Simulation summary

formula  space group  functional  remark  formation energy [eV per atom]  experiment
PbC  P-6m2, hexagonal  PET-MAD-S 1.6 (machine-learned potential)  -  2.0  -
PtNi2Si6  P-3m1, trigonal  rVV10  -  -0.2  -
ordered Hf0.5Ti0.5O2  P21/c, monoclinic  RPBE  doubtful: it includes the strain energy of another functional's geometry  -3.1  HfTiO4 (orthorhombic alpha-PbO2 type, disordered, Pbcn): formation enthalpy -2034 kJ/mol (powder, 298 K, oxide-melt solution calorimetry with tabulated oxide enthalpies)
Cu2NF  P-4m2, tetragonal  LDA  doubtful: it includes the strain energy of another functional's geometry  -0.3  -